DFT results

[DFT-LDA] Ti3Hf2C2N3 in I4/mmm: N(E) within ~0.2 eV of EF = 0.349 states/eV per atom
[LDA (VWN)] beta-La: N(E) within ~0.2 eV of EF = 1.843 states/eV per atom, average vF = 4.559 10⁵ m/s
[revPBE] TaNb₃As₂P₂ in Cm, +2% equibiaxial strain in (001) (remark: doubtful): N(E) within ~0.2 eV of EF = 0.166 states/eV per atom
[PBE+D3(BJ)] NbWS3Te in P3m1, +1.5% biaxial strain in the (0001) plane: N(E) within ~0.2 eV of EF = 0.872 states/eV per atom, ΔE vs. the undeformed cell = 2.432 meV/atom, direction-averaged in-plane stress σip (positive for tension) = 0.390 GPa
[GGA-PBEsol] Fe₂Co₃Pd₃ in R-3m, constrained to the Fe₂Co₃Ni₃ lattice: N(E) within ~0.2 eV of EF = 0.993 states/eV per atom, DOS spin polarization near EF = -55.54 %, maximum spin magnetic moment on a single atom = 2.637 μ_B
[GGA-PBE] ZrC in Fm-3m, on the lattice of NbC: N(E) within ~0.2 eV of EF = 0.136 states/eV per atom
[DFT-LDA] NaAg2BN2 in I4/mmm: N(E) within ~0.2 eV of EF = 0.174 states/eV per atom
[DFT-LDA] Sn4C3Ge in P-4m2: N(E) within ~0.2 eV of EF = 0.112 states/eV per atom
[GGA-PBE] Co₂Pd₂SiGe in P-6m2 (remark: not the ground state): N(E) within ~0.2 eV of EF = 0.735 states/eV per atom, DOS spin polarization near EF = -36.95 %, maximum spin magnetic moment on a single atom = 1.193 μ_B
[GGA-PBEsol] GaInAsSb in C2/m: N(E) within ~0.2 eV of EF = 0.378 states/eV per atom, average vF = 10.39 10⁵ m/s
[WC] Pb2Zr2P3Cl3 in P-6m2 (remark: doubtful): N(E) within ~0.2 eV of EF = 0.506 states/eV per atom
[GGA-PBE] ZrReS₂Te₂ in P-6m2: N(E) within ~0.2 eV of EF = 0.793 states/eV per atom, DOS spin polarization near EF = 12.33 %, maximum spin magnetic moment on a single atom = 0.374 μ_B
[PBE+D3(BJ)] NbPCl in R3m: N(E) within ~0.2 eV of EF = 0.829 states/eV per atom, average vF = 2.715 10⁵ m/s
[WC] ScNbSe3 in R-3 (remark: doubtful): N(E) within ~0.2 eV of EF = 0.564 states/eV per atom
[MS2] LaFeO₃ in Pm-3m, constrained to the SrFeO₃ lattice: N(E) within ~0.2 eV of EF = 0.726 states/eV per atom, DOS spin polarization near EF = -100 %, maximum spin magnetic moment on a single atom = 0.848 μ_B; vs measured: unstrained LaFeO3 (Pnma): ordered moment 3.77 μB (powder, for Fe, time-of-flight neutron diffraction)
[GGA-PBE] FeCoB₂ in P2₁/m, +1.5% uniaxial deformation along [001]: N(E) within ~0.2 eV of EF = 0.644 states/eV per atom, DOS spin polarization near EF = -65.59 %, maximum spin magnetic moment on a single atom = 1.082 μ_B
[PBE+D4] 2H-Ag: N(E) within ~0.2 eV of EF = 0.285 states/eV per atom, average vF = 12.77 10⁵ m/s
[revTPSS] Ga₂PSb in R3m, -2% equibiaxial strain in (0001): N(E) within ~0.2 eV of EF = 0.033 states/eV per atom, ΔE vs. the undeformed cell = 8.480 meV/atom, direction-averaged in-plane stress σip (positive for tension) = -2.795 GPa
[DFT-LDA] Ti₂CrS₂Se₄ in P3m1: N(E) within ~0.2 eV of EF = 0.455 states/eV per atom, DOS spin polarization near EF = 46.16 %, maximum spin magnetic moment on a single atom = 2.174 μ_B
[GGA-PBEsol] HfSiCSn in P3m1: N(E) within ~0.2 eV of EF = 0.379 states/eV per atom
[WC] CuInSn in I4mm, pressurized to 3 GPa (remark: doubtful): N(E) within ~0.2 eV of EF = 0.475 states/eV per atom, average vF = 9.526 10⁵ m/s
[GGA-PBEsol] Ni in Fm-3m: N(E) within ~0.2 eV of EF = 1.663 states/eV per atom, average vF = 2.838 10⁵ m/s, DOS spin polarization near EF = -79.33 %, Voigt–Reuss–Hill shear modulus = 106.5 GPa, polycrystalline Young's modulus (Hill) = 276.4 GPa, elastic stiffness constant C44 = 146.4 GPa; vs measured: shear modulus 76 GPa (fcc), Young's modulus 210 GPa (fcc), C44 124.7 GPa (fcc)
[optB88-vdW] Ta₂GeO₂, two-dimensional (2D) nanosheet: N(E) within ~0.2 eV of EF = 0.654 states/eV per atom
[GGA-PBEsol] rock-salt TaC in Fm-3m: N(E) within ~0.2 eV of EF = 0.309 states/eV per atom, average vF = 9.763 10⁵ m/s, Voigt–Reuss–Hill shear modulus = 227.1 GPa, polycrystalline Young's modulus (Hill) = 558.9 GPa, elastic stiffness constant C11 = 771.2 GPa, elastic stiffness constant C12 = 132.5 GPa; vs measured: shear modulus 220 GPa (B1, 300 K), Young's modulus 560 GPa, C11 595 GPa (B1, single crystal, ultrasonics), C12 150 GPa (B1, single crystal, neutron data)
[DFT-LDA] Au₃Ag₂Cu₂Al₂ in P3m1, pressurized to 1.5 GPa: N(E) within ~0.2 eV of EF = 0.272 states/eV per atom
[GGA-PBEsol] La₂TiRuO₆ in P4/mmm: N(E) within ~0.2 eV of EF = 0.290 states/eV per atom
[GGA-PBE] alabandite (MnS) (remark: not the ground state): N(E) within ~0.2 eV of EF = 0.503 states/eV per atom, average vF = 5.462 10⁵ m/s, DOS spin polarization near EF = -1.11 %, maximum spin magnetic moment on a single atom = 4.041 μ_B; vs measured: ordered moment 5 μB (α, for Mn, low temperature, neutron diffraction)
[DFT-LDA] Ni₂CuSn in F-43m, pressurized to 3 GPa: N(E) within ~0.2 eV of EF = 0.519 states/eV per atom, average vF = 6.476 10⁵ m/s
[GGA-PBEsol] Ag₂Ni₃Sn₂ in Cm, -1.5% equibiaxial strain in (010): N(E) within ~0.2 eV of EF = 0.600 states/eV per atom, ΔE vs. the undeformed cell = 3.508 meV/atom, direction-averaged in-plane stress σip (positive for tension) = -2.363 GPa
[GGA-PBEsol] YTe in P63/mmc: N(E) within ~0.2 eV of EF = 0.731 states/eV per atom, average vF = 3.959 10⁵ m/s
[vdW-DF] WReS3Se in P3m1: N(E) within ~0.2 eV of EF = 0.598 states/eV per atom
[PBE+D3(BJ)] FeNbAs2Cl2 in P-6m2, +1% biaxial strain in the (0001) plane: N(E) within ~0.2 eV of EF = 0.575 states/eV per atom, DOS spin polarization near EF = 24.59 %, maximum spin magnetic moment on a single atom = 0.406 μ_B, ΔE vs. the undeformed cell = 1.211 meV/atom, direction-averaged in-plane stress σip (positive for tension) = 1.092 GPa